First-principles data

Within PBEsol, TiTaSiGe (space group Pmmm) (+2.25% biaxial (001) strain at constant perpendicular cell length) is found to have a mean distance to the nearest neighbour of 2.607 Å, a shortest distance from Ta to its first shell of neighbours of 2.647 Å and a longest distance from Ta to its first shell of neighbours of 2.984 Å.
Fe2AgF6 (space group P42nm) was studied in r2SCAN, where its calculated gap between filled and empty bands at the mesh's k-points, which can be wider than the band gap (0 if under 0.1 eV) equals 0.00 eV.
Within PBEsol, SnMgO2 (space group P21/m) is found to have a lattice constant a of 4.991 Å, a lattice constant b of 3.517 Å, a lattice constant c of 7.473 Å, a density of 4.553 g/cm³, a mean distance to the nearest neighbour of 2.036 Å and a β of the conventional cell of 103.3 °.
rock-salt indium nitride (space group Fm-3m) was studied in r2SCAN (remark: without LO-TO splitting), where its top optical phonon equals 284 cm-1. Experimentally, InN (F-43m) has a highest zone-centre phonon of 457 cm⁻¹ (film, Raman scattering).